Simulation summary

## Ti2Pt2C in P-3m1
r²SCAN results
mean atomic volume: 13.5 Å^3/atom

## trigonal Sc2InB3 in P-3m1
r²SCAN results
mean atomic volume: 13.3 Å^3/atom

## MgCd4O5 in I4/mmm
r²SCAN+rVV10 results
mean atomic volume: 12.3 Å^3/atom

## monoclinic ZnNi12O6(OH)10F4 in C2/m
r²SCAN+U results
mean atomic volume: 8.6 Å^3/atom

## trigonal Na2Li7Mg3Au6In3Sn3 in P3m1
r²SCAN+rVV10 results
mean atomic volume: 18.2 Å^3/atom

## rhombohedral K2La2Zn13 in R-3m
r²SCAN+rVV10 results
mean atomic volume: 20.4 Å^3/atom

## NaIrO3 in Cmcm
r²SCAN results
mean atomic volume: 11.2 Å^3/atom

## tetragonal HfAl2Ge in I4/mmm
GGA-PBEsol results
mean atomic volume: 16.7 Å^3/atom

## triclinic CoSn3O7 in P-1
r²SCAN results
mean atomic volume: 11.9 Å^3/atom

## Sc6Hf2N7 in P-3m1
GGA-PBEsol results
mean atomic volume: 11.9 Å^3/atom

## monoclinic Mg2CdS3 in C2/m
r²SCAN results
mean atomic volume: 18.5 Å^3/atom

## rhombohedral Sc5Nb2B8C2H2 in R-3m, no spin
r²SCAN results
mean atomic volume: 10.1 Å^3/atom

## orthorhombic AgMgAuHfO4 in Pmma
r²SCAN results
mean atomic volume: 13.5 Å^3/atom

## LuScPd in P-62m
r²SCAN results
mean atomic volume: 22.0 Å^3/atom

## monoclinic Hg12Zn6MoO17 in Cm
r²SCAN results
mean atomic volume: 16.9 Å^3/atom

## orthorhombic SrAg2GeS4 in I222
HSE06+D3 results
mean atomic volume: 21.4 Å^3/atom

## monoclinic Hf5TiN5 in C2/m
r²SCAN results
mean atomic volume: 12.2 Å^3/atom

## tetragonal K4Hg2PoSe in I41/amd
r²SCAN+rVV10 results
mean atomic volume: 32.8 Å^3/atom

## monoclinic Li8TlPb2BiO12 in C2
r²SCAN results
mean atomic volume: 10.9 Å^3/atom

## monoclinic La10C2O3N5 in C2/m
r²SCAN+rVV10 results
mean atomic volume: 18.5 Å^3/atom

## rhombohedral Pt3Au in R-3m
r²SCAN results
mean atomic volume: 15.8 Å^3/atom

## ZrN in P63/mmc
r²SCAN results
mean atomic volume: 12.1 Å^3/atom
experiment: ZrN (Fm-3m): volume 11.99 Å³/atom (diffraction)

## ZrRe4N8 in P63/mmc
r²SCAN results
mean atomic volume: 11.5 Å^3/atom

## rhombohedral barium nickel trioxide in R-3m
r²SCAN+U results
mean atomic volume: 12.9 Å^3/atom
experiment: BaNiO3 (P63mc): volume 13.20 Å³/atom (diffraction)

## monoclinic Ag8Hg3RhSn4Te8Se8 in C2
r²SCAN+rVV10 results
mean atomic volume: 29.7 Å^3/atom

## monoclinic La23GdCu7AuO48 in Cm
r²SCAN+U results
mean atomic volume: 14.9 Å^3/atom

## monoclinic K2CuV2O6(O2) in Pc
r²SCAN+U results
mean atomic volume: 16.1 Å^3/atom

## cubic Ba2HfTiO6 in Fm-3m
HSE results
mean atomic volume: 13.5 Å^3/atom

## tetragonal Bi2OS2 in P4/nmm
rev-vdW-DF2 results
mean atomic volume: 22.0 Å^3/atom

## Rh in R3m
r²SCAN results
mean atomic volume: 14.1 Å^3/atom
experiment: Rh (Fm-3m): volume 13.75 Å³/atom (diffraction)

## monoclinic Rh7CuGe8 in Pm
r²SCAN results
mean atomic volume: 15.2 Å^3/atom

## monoclinic NbTe2Se2 in C2/c
r²SCAN+rVV10 results
mean atomic volume: 28.1 Å^3/atom